CuAu-ordered copper indium disulfide (P-4m2, no. 115) was studied in LDA, where its G$_H$ equals 28.14 GPa, its Hill Young's modulus E$_H$ equals 75.99 GPa, its total-energy difference E − E_I-42d equals 2.02 meV atom⁻¹, its Poisson's ratio (Hill) equals 0.350, its polycrystalline longitudinal sound velocity equals 4.940 km s⁻¹ and its transverse sound velocity v$_t$ of the polycrystalline aggregate equals 2.373 km s⁻¹.

Within PBEsol, marcasite-type iron diselenide (+3% biaxial strain in the (010) plane, other dimensions held) is found to have a strain energy per atom of 28.53 meV atom⁻¹ and a half-trace of the in-plane stress tensor (compression negative) of 9.012 GPa.

Within MACE-MPA-0 (machine-learned potential), orthorhombic La$_2$TaNb$_3$Ir$_4$ (C222, no. 21) is found to have a ΔH$_f$ of -0.6 eV/atom.

Eu2Cu2SiGe (P-6m2) (on the lattice of Ca2Cu2SiGe) was studied in PBEsol+U, where its total magnetic moment per atom equals 2.4 μ_B/atom.

Within HSE06, hexagonal Zr$_2$S (P6$_3$/mmc, no. 194) (-0.75% uniaxial strain along [0001]) is found to have a lowest optical phonon frequency at Γ (imaginary shown as negative) of 91.05 cm^-1.

Within PBEsol, trigonal HfNbSi$_2$C$_4$ (P3m1, no. 156) is found to have a volume of 13 Å³/atom.

Within SevenNet-0 (machine-learned potential), monoclinic Sc$_4$PAsBi$_2$ (P2/m, no. 10) (+3.6% shear strain between [010] and [001]) (remark: without LO-TO splitting) is found to have a top zone-centre optical mode of 297 cm^-1.

Within PET-MAD-S 1.6 (machine-learned potential), monoclinic In$_4$SiGe$_3$P$_4$ (Cm, no. 8) is found to have a Debye temperature from elastic wave velocities of 307.5 K.

tetragonal Nb$_2$VMn$_3$ (P4/mmm, no. 123) was studied in GAM, where its average DOS within approximately ±0.4 eV of the Fermi level equals 0.574 states/eV per atom.

Within PET-OMat-S (machine-learned potential), Ga2 Hf2 Mo1 V1 (P-4m2, no. 115) is found to have a lowest optical phonon frequency at Γ (imaginary shown as negative) of 85.42 cm^-1.

Within PBEsol, rhombohedral ordered HgSe$_{0.8}$Te$_{0.2}$ (R3m, no. 160) (-2.4% uniaxial strain along [0001]) is found to have a strain energy per atom of 3.075 meV atom⁻¹ and an applied uniaxial stress (σ > 0 for tension) of -1.373 GPa.

tetragonal CaPdGeSi$_2$ (I4mm, no. 107) was studied in HSE06, where its ΔH$_f$ equals -0.5 eV/atom.

hexagonal NaAcSbH (P-6m2, no. 187) (+2% uniaxial strain along [0001]) was studied in HSE06, where its lattice parameter along the a axis equals 4.832 Å, its c-axis length equals 4.720 Å, its crystallographic density D$_x$ equals 6.486 g/cm^3, its avg. NN distance r$_{NN}$ equals 2.575 Å, its shortest Sb nearest-neighbour distance equals 2.790 Å and its longest Sb bond length in the first coordination shell equals 2.790 Å.

triclinic CoAgGaSe$_2$S (P1, no. 1) was studied in PBEsol+SOC (remark: not the ground state), where its total magnetic moment per atom equals 0.5 μ_B/atom.

CdHg3Te4 (I-42m) (+4.5% shear strain between [001] and [110]) was studied in PET-OMat-S (machine-learned potential), where its lowest optical phonon frequency at Γ (imaginary shown as negative) equals 21.76 cm^-1.

Within PET-OMat-S (machine-learned potential), orthorhombic AgPdSn (Amm2, no. 38) is found to have a volume of 19 Å³/atom.

Within r²SCAN, B3N2As (C222) (on the lattice of B3N2P) is found to have an avg. NN distance r$_{NN}$ of 1.667 Å and an average nearest-neighbor distance at the 4-coordinate As site of 1.896 Å.

orthorhombic strontium dioxide (Cmcm, no. 63) was studied in HSE06+BSE, where its E$_b$ (lowest direct exciton) equals 2.716 eV.

Within PET-OMAD-S (machine-learned potential), Sb4AlNAs4 (I-4) is found to have a lowest optical phonon frequency at Γ (imaginary shown as negative) of 42.37 cm^-1.

triclinic BeZnPb$_2$P$_2$As$_2$ (P1, no. 1) was studied in PET-MAD-S 1.6 (machine-learned potential), where its ΔH$_f$ equals -0.1 eV/atom.

orthorhombic Sr$_3$CaS$_2$O$_2$ (Cmmm, no. 65) was studied in r2SCAN+D3(BJ)-ATM, where its average high-frequency dielectric constant equals 4.116 and its directionally averaged long-wavelength refractive index equals 2.029.

Within M06-SX, rhombohedral Ba$_3$Lu$_4$O$_9$ (R32, no. 155) (+1% biaxial strain in the (0001) plane) is found to have a calculated minimum direct band gap of 4.681 eV. Experiment gives unstrained Ba3Lu4O9 (R3) a band gap of 5.64 eV (powder, diffuse reflectance).

W2SiGe3 (Amm2) was studied in PBEsol, where its compression modulus equals 201 GPa.

Within PBEsol0, trigonal CsTiO$_6$I (P312, no. 149) is found to have a calculated minimum direct band gap of 4.337 eV.

Within HSE06, cubic RuCo$_2$Ga (Fm-3m, no. 225) is found to have a compression modulus of 153 GPa.

Within HISS+SOC, monoclinic ordered HfS$_{1.25}$Te$_{0.75}$ (Pm, no. 6) (+1.6% uniaxial strain along [100], other dimensions held) (remark: doubtful) is found to have a calculated minimum direct band gap of 0.622 eV.

Within r2SCAN+SOC, hexagonal HfNiP (P-6m2, no. 187) (+1.2% biaxial strain in the (0001) plane) is found to have an average DOS within approximately ±0.2 eV of the Fermi level of 0.528 states/eV per atom, a mean magnitude of the group velocity on the Fermi surface of 4.288 10⁵ m/s, a strain energy per atom of 5.269 meV atom⁻¹ and a half-trace of the in-plane stress tensor (compression negative) of 4.757 GPa.

In2S2BrI (Cm) was studied in LDA, where its lowest optical phonon frequency at Γ (imaginary shown as negative) equals 27.35 cm^-1.

hexagonal Ti$_6$AgAl (P-6m2, no. 187) was studied in PBEsol (remark: doubtful), where its basal-plane resistivity due to electron-phonon scattering at 300 K equals 162.5 μΩ-cm, its phonon contribution to the c-axis resistivity at 300 K equals 192.0 μΩ-cm, its electron-phonon coupling strength λ equals 0.759 and its electron mean free path at 300 K equals 0.962 nm.

Within PBEsol, Sc2Rh6B (Fm-3m) (on the lattice of Ti2Rh6B) is found to have an electron-phonon coupling strength λ of 0.235 and an electron mean free path at 300 K of 11.08 nm.

Within r²SCAN, tetragonal SrMg$_3$S$_4$ (P4/mmm, no. 123) is found to have a calculated band-gap energy of 2.8 eV.

Within PBEsol, tetragonal SrAlSi (I4$_1$md, no. 109) (on the lattice of SrGaSi) is found to have an average DOS within approximately ±0.2 eV of the Fermi level of 0.421 states/eV per atom, a direction-averaged Drude plasma frequency of 3.835 eV, an ω$_p$ (basal plane) of 3.962 eV, an ω$_p$ ∥ c of 3.568 eV, a mean ρ$_0$ × λ over crystal directions of 18.37 10⁻¹⁶ Ω m² and a bulk resistivity × MFP, basal plane of 17.84 10⁻¹⁶ Ω m².